First-principles data

Within PBE, AgAl (R$\bar{3}$m, no. 166) (+0.8% uniaxial strain along [0001]) (remark: without LO-TO splitting) is found to have a top zone-centre optical mode of 238 cm-1. Within PBE, B3 silver chloride (+2% uniaxial strain along [110]) (remark: without LO-TO splitting) is found to have a top zone-centre optical mode of 125 cm-1. In experiments on unstrained AgCl (Fm-3m), the highest zone-centre phonon is 105 cm⁻¹ (290 K, far-infrared reflection). Within PET-OMat-S (machine-learned potential), Nb$_3$W$_3$C$_5$ (Cm, no. 8) (remark: without LO-TO splitting) is found to have a top zone-centre optical mode of 707 cm-1. ordered Hf$_{0.5}$Zr$_{0.5}$GeO$_4$ (P$\bar{4}$m2, no. 115) was studied in MACE-MPA-0 (machine-learned potential) (remark: without LO-TO splitting), where its top zone-centre optical mode equals 695 cm-1. H2ZrMoO6 (R-3) was studied in PET-OMAD-S (machine-learned potential) (remark: without LO-TO splitting), where its top zone-centre optical mode equals 1287 cm-1. Within PET-MAD-S 1.6+D3(BJ) (machine-learned potential), ZnInAlS$_4$ (I$\bar{4}$, no. 82) (remark: without LO-TO splitting) is found to have a top zone-centre optical mode of 449 cm-1. HfTiO4 (P-421m) was studied in PBE (remark: without LO-TO splitting), where its top zone-centre optical mode equals 777 cm-1. cubic perovskite cesium calcium fluoride was studied in PBEsol (remark: without LO-TO splitting), where its top zone-centre optical mode equals 368 cm-1. Within rVV10, carbon (R$\bar{3}$m, no. 166) (-0.5% uniaxial strain along [11-20]) (remark: without LO-TO splitting) is found to have a top zone-centre optical mode of 1579 cm-1. In the lab, unstrained C (diamond, Fd-3m) shows a highest zone-centre phonon of 1332 cm⁻¹ (single crystal, T2g, Raman). Hf$_2$Si$_3$C$_5$ (P3m1, no. 156) (+3% biaxial strain in the (11-20) plane, other dimensions held) was studied in PBEsol (remark: without LO-TO splitting), where its top zone-centre optical mode equals 803 cm-1. Within LDA, Cu$_2$ScGaO$_4$ (P$\bar{3}$m1, no. 164) (remark: without LO-TO splitting) is found to have a top zone-centre optical mode of 766 cm-1. Within rSCAN, antifluorite Li2Te (Fm-3m) (remark: without LO-TO splitting) is found to have a top zone-centre optical mode of 299 cm-1.